Formula; Symmetry; System; measured; Method; Volume per atom [Å³ per atom]
Sn2HfFeCr; P2_1/c, No. 14; -; -; DFT (PBE); 18.0
HfTeSe; P3m1, No. 156; -; -; optB88-vdW; 28.5
HgBr; I4/mmm, No. 139; [100] axis strained uniaxially by -1.6%; unstrained HgBr (I4/mmm): volume 30.00 Å³/atom (diffraction); MACE-MPA-0+D3(BJ) (machine-learned potential); 31.5
GaLiO2; P4/mmm, No. 123; -; GaLiO2 (Pna21): volume 10.75 Å³/atom (diffraction); MACE-MPA-0 (machine-learned potential); 8.7
TiHfSr2O6; I4/m, No. 87; +1.6% equibiaxial strain in (110); -; PET-MAD-S 1.6 (machine-learned potential); 13.1
Mo4Zr8CN3; P-3m1, No. 164; 4 GPa; -; DFT (PBEsol); 15.3
6H-ZnS; -; -; ZnS (8-layer polytype, P63mc): volume 19.71 Å³/atom (diffraction); Stillinger-Weber (force field); 19.7
Ge5Si3; P3m1, No. 156; +1.2% equibiaxial strain in (0001); -; PET-OMat-S (machine-learned potential); 22.9